First-principles data

Crystal, Space group, Case, Method, Result, experiment
α-copper thiocyanate, -, based on the r2SCAN crystal structure, r2SCANh, computed least direct gap 3.46 eV, "CuSCN (rhombohedral beta-CuSCN, R3m): smallest direct gap = 3.84 eV (film, UV-vis absorption)"
CaC2-type LuC2, I4/mmm, -, PBE0, lattice constant a 3.576 Å; lattice constant c 6.024 Å, "a = 3.563, c = 5.964 Å (diffraction)"